First-principles data

Formula  Space group  System  lab value  Theory  Result
tetragonal Hf2SnSiO8  I-4m2, #119  -1.5% biaxial strain parallel to (110)  -  r2SCAN  cell parameter a 6.691 Å; unit cell dimension c 6.281 Å; D_calc 7.467 g/cc; mean nearest-neighbour (NN) spacing 1.827 Å; min. Sn–1NN distance 1.903 Å; longest Sn–neighbour distance in the first coordination sphere 1.903 Å
BaAl2TiO6  P4/mmm  -  -  PBE  cell parameter a 3.759 Å; unit cell dimension c 7.466 Å; D_calc 5.275 g/cc; mean nearest-neighbour (NN) spacing 1.999 Å
tetragonal Sr2ZrTiO6  P4/mmm, #123  -  -  PBE  cell parameter a 5.725 Å; unit cell dimension c 4.085 Å; D_calc 5.089 g/cc; mean nearest-neighbour (NN) spacing 2.166 Å; min. Zr–1NN distance 2.042 Å; longest Zr–neighbour distance in the first coordination sphere 2.087 Å
rhombohedral Al4As3Sb  R3m, #160  -1% biaxial strain parallel to (0001)  -  PBE  cell parameter a 4.100 Å; unit cell dimension c 40.84 Å; D_calc 3.808 g/cc; mean nearest-neighbour (NN) spacing 2.500 Å; min. Sb–1NN distance 2.597 Å; longest Sb–neighbour distance in the first coordination sphere 2.679 Å
MoWSSe3  P3m1  -  -  PBE+D3(BJ)  cell parameter a 3.246 Å; unit cell dimension c 12.61 Å; D_calc 7.925 g/cc; mean nearest-neighbour (NN) spacing 2.490 Å
monoclinic Sn4GeS3Te2  Cm, #8  -  -  PBEsol  cell parameter a 7.203 Å; b lattice parameter 4.158 Å; unit cell dimension c 17.24 Å; D_calc 5.839 g/cc; mean nearest-neighbour (NN) spacing 2.852 Å; interaxial angle β in the conventional cell 98.04 deg
Rb3FeF6  Fm-3m  -  a = 8.88 Å (cubic)  PBE+U  cell parameter a 9.243 Å
BeMnFeNi  P1  -  -  PBE  cell parameter a 4.408 Å; b lattice parameter 6.475 Å; unit cell dimension c 6.574 Å
HfTi3O8  Cmmm  -0.75% biaxial strain in the (010) plane  -  PBEsol  cell parameter a 6.502 Å; b lattice parameter 6.608 Å; unit cell dimension c 5.981 Å; D_calc 5.817 g/cc; mean nearest-neighbour (NN) spacing 1.950 Å; min. O–1NN distance 1.924 Å
trigonal Mo2Ru2CN3  P3m1, #156  under 12 GPa  -  r2SCAN  cell parameter a 2.861 Å; unit cell dimension c 11.21 Å; D_calc 9.360 g/cc; mean nearest-neighbour (NN) spacing 2.041 Å; min. C–1NN distance 2.036 Å; longest C–neighbour distance in the first coordination sphere 2.240 Å
rhombohedral NiFe  R-3m, #166  +0.8% biaxial strain parallel to (0001)  unstrained NiFe (tetrataenite, P4/mmm): density 8.275 g/cm³ (calculated from cell)  PBE  cell parameter a 2.536 Å; unit cell dimension c 12.34 Å; D_calc 8.301 g/cc; mean nearest-neighbour (NN) spacing 2.525 Å; min. Fe–1NN distance 2.525 Å; longest Fe–neighbour distance in the first coordination sphere 2.536 Å
trigonal TiCo6Ge3Si3  P3m1, #156  -3% biaxial strain parallel to (0001)  -  PBE  cell parameter a 4.803 Å; unit cell dimension c 7.700 Å; D_calc 7.593 g/cc; mean nearest-neighbour (NN) spacing 2.397 Å; min. Si–1NN distance 2.354 Å; longest Si–neighbour distance in the first coordination sphere 2.556 Å
monoclinic CuSn4AuBi4  C2, #5  +2.4% biaxial strain parallel to (001)  -  PBE  cell parameter a 6.843 Å; b lattice parameter 12.96 Å; unit cell dimension c 6.468 Å; D_calc 9.095 g/cc; mean nearest-neighbour (NN) spacing 2.893 Å; min. Sn–1NN distance 2.768 Å
hexagonal Hf5CuSn3  P63/mcm, #193  -1% biaxial strain parallel to (0001)  unstrained Hf5CuSn3 (P63/mcm): a = 8.51 Å (X-ray powder diffraction)  PBEsol  cell parameter a 8.400 Å; unit cell dimension c 5.782 Å; D_calc 12.33 g/cc; mean nearest-neighbour (NN) spacing 2.774 Å; min. Sn–1NN distance 2.876 Å; longest Sn–neighbour distance in the first coordination sphere 3.560 Å
tetragonal Pb3S2Te  I4/mmm, #139  -1% [001] uniaxial strain  -  LDA  cell parameter a 4.285 Å; unit cell dimension c 17.84 Å; D_calc 8.246 g/cc; mean nearest-neighbour (NN) spacing 2.895 Å; min. Pb–1NN distance 2.847 Å; longest Pb–neighbour distance in the first coordination sphere 3.119 Å
orthorhombic GeS2  Ibam, #72  -1.2% biaxial strain parallel to (001)  unstrained GeS2 (orthorhombic, Fdd2): density 2.94 g/cm³ (287 K)  r2SCAN+D3(BJ)  cell parameter a 5.868 Å; b lattice parameter 8.809 Å; unit cell dimension c 5.857 Å; D_calc 3.000 g/cc; mean nearest-neighbour (NN) spacing 2.226 Å; min. Ge–1NN distance 2.226 Å
ZrTi3Si3Ge  Pm  -4.5% biaxial strain in the (001) plane  -  PBEsol  cell parameter a 4.863 Å; b lattice parameter 3.476 Å; unit cell dimension c 7.398 Å; D_calc 5.485 g/cc; mean nearest-neighbour (NN) spacing 2.445 Å; min. Zr–1NN distance 2.550 Å
WMoSe4  Pmmn  +1% uniaxial strain along [010]  -  PBE+D3(BJ)  cell parameter a 3.277 Å; b lattice parameter 12.88 Å; unit cell dimension c 5.677 Å; D_calc 8.252 g/cc; mean nearest-neighbour (NN) spacing 2.530 Å; min. Mo–1NN distance 2.529 Å
trigonal SiGe  P3m1, #156  -  -  PBE  cell parameter a 3.960 Å; unit cell dimension c 9.687 Å; D_calc 3.813 g/cc; mean nearest-neighbour (NN) spacing 2.402 Å
monoclinic InGaSeTe  Cm, #8  -  -  PBE+D3(BJ)  cell parameter a 16.78 Å; b lattice parameter 4.056 Å; unit cell dimension c 6.963 Å; D_calc 5.514 g/cc; mean nearest-neighbour (NN) spacing 2.619 Å; interaxial angle β in the conventional cell 96.33 deg
TiMnSi2  Pmn21  -  -  PBEsol  cell parameter a 3.766 Å; b lattice parameter 5.780 Å; unit cell dimension c 4.743 Å; D_calc 5.113 g/cc; mean nearest-neighbour (NN) spacing 2.404 Å
tetragonal BaCaNb2O6  P4/mmm, #123  -1.5% biaxial strain parallel to (001)  -  PBEsol  cell parameter a 3.967 Å; unit cell dimension c 8.123 Å; D_calc 5.966 g/cc; mean nearest-neighbour (NN) spacing 2.155 Å; min. Ca–1NN distance 2.781 Å; longest Ca–neighbour distance in the first coordination sphere 2.805 Å
BaPbSn2O6  P4/mmm  at 15 GPa  -  PBEsol  cell parameter a 3.999 Å; unit cell dimension c 7.991 Å; D_calc 8.808 g/cc; mean nearest-neighbour (NN) spacing 2.159 Å; min. Pb–1NN distance 2.810 Å; longest Pb–neighbour distance in the first coordination sphere 2.828 Å
MoWTe4  -  sheet  -  LDA  cell parameter a 3.475 Å; b lattice parameter 6.020 Å; mean nearest-neighbour (NN) spacing 2.696 Å; thickness between the outermost atoms 3.607 Å; min. W–1NN distance 2.699 Å; longest W–neighbour distance in the first coordination sphere 2.701 Å
rhombohedral Li2Zn2PAs  R3m, #160  +1.2% biaxial strain parallel to (0001)  -  PBE  cell parameter a 4.196 Å; unit cell dimension c 20.20 Å; D_calc 4.052 g/cc; mean nearest-neighbour (NN) spacing 2.521 Å; min. Zn–1NN distance 2.475 Å; longest Zn–neighbour distance in the first coordination sphere 2.962 Å
monoclinic SnSi3CGe3  Cm, #8  -  -  PBEsol  cell parameter a 12.56 Å; b lattice parameter 3.841 Å; unit cell dimension c 6.626 Å; D_calc 4.565 g/cc; mean nearest-neighbour (NN) spacing 2.186 Å; interaxial angle β in the conventional cell 99.76 deg
Sc4InAl2N7  R3m  +0.75% uniaxial strain along [1-100]  -  PBE  cell parameter a 3.160 Å; unit cell dimension c 53.32 Å; D_calc 4.850 g/cc; mean nearest-neighbour (NN) spacing 2.191 Å; min. N–1NN distance 2.132 Å; longest N–neighbour distance in the first coordination sphere 2.312 Å
tetragonal LaYAl2O6  I-42m, #121  +1.2% [110] uniaxial strain  -  PBEsol  cell parameter a 5.286 Å; unit cell dimension c 7.521 Å; D_calc 5.970 g/cc; mean nearest-neighbour (NN) spacing 1.995 Å; min. Y–1NN distance 2.327 Å; longest Y–neighbour distance in the first coordination sphere 2.643 Å
monoclinic In3Cu5O4  Pm, #6  under 8 GPa  -  PBEsol  cell parameter a 5.106 Å; b lattice parameter 5.954 Å; unit cell dimension c 5.487 Å; D_calc 7.560 g/cc; mean nearest-neighbour (NN) spacing 1.952 Å; min. O–1NN distance 1.824 Å
hexagonal WAsI  P-6m2, #187  under 2 GPa  -  PBE+D3(BJ)  cell parameter a 3.327 Å; unit cell dimension c 12.63 Å; D_calc 10.58 g/cc; mean nearest-neighbour (NN) spacing 2.665 Å; min. W–1NN distance 2.544 Å; longest W–neighbour distance in the first coordination sphere 2.785 Å
Na3LiS4  P-3m1  +2.4% biaxial strain in the (0001) plane  -  LDA  cell parameter a 4.397 Å; unit cell dimension c 9.527 Å; D_calc 2.126 g/cc; mean nearest-neighbour (NN) spacing 2.486 Å; min. Na–1NN distance 2.760 Å; longest Na–neighbour distance in the first coordination sphere 2.890 Å
monoclinic HfZrO4  P21/c, #14  +3% biaxial strain parallel to (001)  -  PBEsol  cell parameter a 5.990 Å; b lattice parameter 4.984 Å; unit cell dimension c 5.717 Å; D_calc 7.086 g/cc; mean nearest-neighbour (NN) spacing 2.087 Å; min. Zr–1NN distance 2.091 Å